Co3V2O8 (P-1) | GGA-PBEsol | polycrystalline shear modulus in the Voigt-Reuss-Hill approximation: 32.87 GPa | Young's modulus E in the Hill approximation: 87.02 GPa | largest local spin magnetic moment μ_spin: 2.360 μB | νH: 0.324 | aggregate compressional wave velocity VP: 5.299 km/s | shear sound speed (polycrystalline): 2.706 km/s
tin silicide (SnSi₃) (P3̄m1) | GFN1-xTB (tight binding) | atomic volume: 24.1 Å³ per atom
intermetallic PtNi₂Ga (P4/mmm) | PBEsol+DMFT | largest persistent d-electron local moment in the paramagnet: 0.211 μB | largest instantaneous d-electron local moment: 1.026 μB | quasiparticle mass enhancement factor m*/mb: 1.763
copper aluminum gallium sulfide (Cu₄AlGaS₆) (Cm), +1.2% biaxial strain in the (001) plane | r²SCAN | average DOS within approximately ±0.4 eV of the Fermi level: 0.523 states/eV per atom | E_strained − E_unstrained: 2.470 meV atom⁻¹ | mean in-plane stress σ∥ (positive = tensile): 1.844 GPa
CrTiSi₃C₅ (P3m1) | HSE | largest local spin magnetic moment μ_spin: 2.354 μB
GdPd2In (Fm-3m) | BEEF-vdW | atomic volume: 20.6 Å³ per atom [experiment: volume 19.27 Å³/atom (diffraction)]
intermetallic CrNi₂Ag (P4/mmm) | MACE-MPA-0 (machine-learned potential) | polycrystalline shear modulus in the Voigt-Reuss-Hill approximation: 62.61 GPa | Young's modulus E in the Hill approximation: 164.0 GPa | second-order elastic constant C11: 251.7 GPa | second-order elastic constant C12: 59.96 GPa | second-order elastic constant C13: 119.6 GPa | second-order elastic constant C33: 188.7 GPa
eta-AuSn₄ (Ccce) | PBEsol+D3 | calculated band gap: 0.00 eV
Ga5Al3As8 (Amm2) | GGA-PBEsol | Γ-point frequency of the computational cell's topmost phonon branch: 366.7 cm-1
intermetallic AuLi₃ (Pm3̄m) | r²SCAN | lowest optical-branch frequency at the BZ center (negative for an imaginary mode): 187.8 cm-1
NbWRu6Si4 (I4/mmm) | GGA-PBEsol | a-axis length: 4.078 Å | c-axis lattice parameter: 18.98 Å | crystal density: 10.48 g cm⁻³ | mean NN distance: 2.521 Å | minimum first-shell coordination distance d_min of Nb: 2.762 Å | longest Nb bond length in the first coordination shell: 3.234 Å
TaS2 (R-3m) | HSE06+D3(BJ) | lowest optical-branch frequency at the BZ center (negative for an imaginary mode): 240.2 cm-1
intermetallic VCo (Cmmm) | AM05 | average DOS within approximately ±0.4 eV of the Fermi level: 1.198 states/eV per atom
hafnium titanium tungsten carbide (HfTiWC₂) (R3m) | DFT-LDA | average DOS within approximately ±0.2 eV of the Fermi level: 0.355 states/eV per atom
Cd3ZnSeTe3 (R3m) | r2SCAN+D3(BJ)-ATM | effective mass of electrons: 0.10 mₑ
zinc telluride (ZnTe) (F4̄3m) | revTPSS | calculated lowest direct band-gap energy E_dir: 1.534 eV [experiment: band gap 2.26 eV (298 K)]
barium strontium oxide (Ba₂SrO₃) (Immm), +3% uniaxial strain along [010] | r²SCAN | E_strained − E_unstrained: 5.772 meV atom⁻¹ | applied uniaxial stress (σ > 0 for tension): 2.950 GPa
GaAl₂P₂As (P3m1), +1% uniaxial strain along [11-20] | r²SCAN | lowest optical-branch frequency at the BZ center (negative for an imaginary mode): 73.36 cm-1 | mean κ_lat (T = 300 K): 43.65 W m-1 K-1 | lattice thermal conductivity perpendicular to the c axis at room temperature: 48.94 W m-1 K-1 | lattice thermal conductivity parallel to c (300 K): 33.09 W m-1 K-1 | mean κ_lat of the monoisotopic crystal at room temperature: 44.33 W m-1 K-1
In₄AlSb₄As (Imm2) | r²SCAN (remark: without LO-TO splitting) | maximum zone-center phonon frequency (no LO-TO splitting): 310 cm-1
Mg₂CdTeSe₂ (Cc) | r²SCAN | average ε∞: 5.152 | isotropically averaged refractive index n(λ → ∞): 2.270
Sb (P4/mmm) | WC | average DOS within approximately ±0.4 eV of the Fermi level: 0.480 states/eV per atom
barium strontium gallium oxide (BaSrGa₄O₈) (P3̄1m) | GGA-PBEsol | atomic volume: 14.5 Å³ per atom
intermetallic SrYZn (I4/mmm) | r²SCAN | heat of formation: -0.13 eV atom⁻¹
intermetallic YNi₃ZnAl (P2/m) | r²SCAN | average DOS within approximately ±0.2 eV of the Fermi level: 0.647 states/eV per atom | direction-averaged ωp: 4.824 eV | (ρλ)_avg over directions: 11.09 10⁻¹⁶ Ω m²